DFT results

[r2SCAN meta-GGA] MnAlSn [I4mm]: calculated lowest direct band-gap energy E_dir = 0.841 eV
[HSE06 hybrid DFT] LiAgGa2Se4 [I-42m], on the lattice of LiAgGa2S4: calculated lowest direct band-gap energy E_dir = 2.283 eV; vs measured: unstrained Li0.5Ag0.5GaSe2 (alloy, I-42d): band gap = 2.2 eV
[optB88-vdW] GeO [Pmn21]: calculated lowest direct band-gap energy E_dir = 2.109 eV
[r2SCAN meta-GGA] rhombohedral rubidium hexafluorobromate [#166], -1.5% biaxial strain in the (10-10) plane: calculated lowest direct band-gap energy E_dir = 4.223 eV
[HSE06 hybrid DFT] hexagonal Ge₅Si [#186]: calculated lowest direct band-gap energy E_dir = 0.590 eV, hole conductivity effective mass (directional harmonic mean) = 0.112 m0
[r²SCANh] GaIn3PAs3 [Cm]: calculated lowest direct band-gap energy E_dir = 0.737 eV
[mBEEF] rhombohedral germanium telluride, at 0.5 GPa: calculated lowest direct band-gap energy E_dir = 0.477 eV
[HSE06 hybrid DFT] monoclinic AlAs₂GaIn₂Sb₂ [#6]: calculated lowest direct band-gap energy E_dir = 0.529 eV, Voigt–Reuss–Hill shear modulus = 31.77 GPa, E_VRH = 80.10 GPa, Poisson's ratio (Hill) = 0.261, Vickers hardness HV from an empirical formula = 4.797 GPa, longitudinal wave velocity of the polycrystalline aggregate = 4.339 km s⁻¹
[r2SCAN meta-GGA] rhombohedral GeO₆Sc₂Zn [#146]: calculated lowest direct band-gap energy E_dir = 4.182 eV
[AK13] orthorhombic Li₂NaRh₃Sn₃Zr₃ [#44]: calculated lowest direct band-gap energy E_dir = 1.440 eV
[HSE06 hybrid DFT] tetragonal HgKLiSe₂ [#119]: calculated lowest direct band-gap energy E_dir = 1.462 eV
[TASK] orthorhombic BrCl₃Zr [#31]: calculated lowest direct band-gap energy E_dir = 4.936 eV
[r²SCAN+D3(BJ)] monoclinic Cu₂SSe₃SiZn [#8], +1.6% biaxial strain in the (001) plane, other dimensions held: calculated lowest direct band-gap energy E_dir = 0.917 eV
[MS-PBEl] trigonal CaO₈P₂Zr [#164]: calculated lowest direct band-gap energy E_dir = 4.029 eV
[r2SCAN meta-GGA] trigonal F₆LiNaSn [#149]: calculated lowest direct band-gap energy E_dir = 6.317 eV
[DSH] PbCl2 [P21/m], +0.5% biaxial strain in the (100) plane: calculated lowest direct band-gap energy E_dir = 5.704 eV; vs measured: unstrained PbCl2 (orthorhombic, Pnma): band gap = 4.88 eV (298 K)
[HSE06 hybrid DFT] MgHgZn2Se4 [P3m1], on the lattice of MgHgZn2S4: calculated lowest direct band-gap energy E_dir = 1.762 eV
[WC] cubic InN₄Sc₃ [#221]: calculated lowest direct band-gap energy E_dir = 0.677 eV
[HSE12] cubic HRb₃Te [#221]: calculated lowest direct band-gap energy E_dir = 3.719 eV
[HSE06 hybrid DFT] tetragonal Mg₂N₄SiSn [#82]: calculated lowest direct band-gap energy E_dir = 3.713 eV
[HSE06 hybrid DFT] monoclinic barium calcium tungstate [#12], -1% uniaxial strain along [001]: calculated lowest direct band-gap energy E_dir = 4.363 eV; vs measured: unstrained Ba2CaWO6 (I4/m): band gap = 3.6 eV (powder, diffuse reflectance)
[DFT (PBEsol)] trigonal AlAs₃Ga₂ [#156], on the lattice of Ga2AlP3: calculated lowest direct band-gap energy E_dir = 1.503 eV
[PBEsol+D3(BJ)] tetragonal MgSSe₂Zn₂ [#119]: calculated lowest direct band-gap energy E_dir = 1.799 eV
[AK13] rhombohedral S₂SeTe₂Zn₅ [#160], +1% uniaxial strain along [1-100]: calculated lowest direct band-gap energy E_dir = 1.564 eV